First-principles data

Compound	Space group	System	measured	Method	Calculated energy band gap [eV]
indium(II) sulfide (InS)	#194	start: r²SCAN	InS (orthorhombic, Pnnm): band gap 1.9 eV	GW (G₀W₀@r2SCAN)	1.9
Y₃RbTe₈	#14	-	-	HSE06	0.7
MgPH	#129	-	-	HSE06	1.8
SnHgLi₂Te₄	#121	-	-	HSE06	1.3
Ga₄In₃Ni₃	#229	-	-	r2SCAN	0.0
orthorhombic yttrium indate	-	-	YInO3 (P63cm): band gap 3.8 eV (powder, diffuse reflectance edge)	r2SCANh	4.3
Nb₇CuS₁₆	#13	-	-	r2SCAN+rVV10	0.0
Ba7(BO3)3(PO4)Te	P63mc	-	-	r2SCAN	1.8
GeAs	Cmc21	-	GeAs (monoclinic layered, C2/m): band gap 0.8 eV (single crystal, 77 K, scanning tunnelling spectroscopy)	r2SCAN	1.4
AlCuTeS	#26	-	-	HSE06	1.1
CdHg₂Te₂Se	#36	-	-	HSE06	0.5
Bi₂AgO₆	#12	-	-	r2SCAN	0.0
AgBa₁₈N₆F₁₇	#1	-	-	r2SCANh	1.9
Mn₄Y₃CaSrNaK₂O₁₆	#1	-	-	HSE06	1.7
AlRb₃O₃	#14	-	-	r2SCAN	2.9
Al₂Na₂Si₂Te₂Se₅S	#1	-	-	r2SCAN+rVV10	2.2
Ba4La3H17	R-3	-	-	HSE06	3.5
CaRb₇SbTe₃	#71	-	-	r2SCAN+rVV10	1.1
TiMg₆O₈	#12	-	-	HSE06	4.6
TiBe₅N₄	#194	-	-	r2SCAN	0.8
K₄Rb₂SeS₂	#164	-	-	HSE06	3.0
HfAg₃NaTe₄	#215	-	-	HSE06	2.5
SnMg₆O₈	#225	-	-	G0W0 with spin-orbit coupling	6.8
TlZn7Be6PS13	R3	-	-	r2SCANh	2.5
VAg₂RbO₄	#121	-	-	HSE06	2.8
strontium monosilicide (SrSi)	#142	-	-	r2SCAN	0.0
SnMgNaKSe₄	#82	-	-	r2SCAN+rVV10	2.5
SrSc2Te4	Pnma	-	-	HSE06	1.1
CuAgP₂N₄	#82	-	-	HSE06+D3	3.7
Sn₂AuPd₅	#123	-	-	r2SCAN	0.0
Li2CuVO4	Pmn21	-	-	HSE06	2.8
Sr5Bi2Te2	P21/c	-	-	HSE06	1.5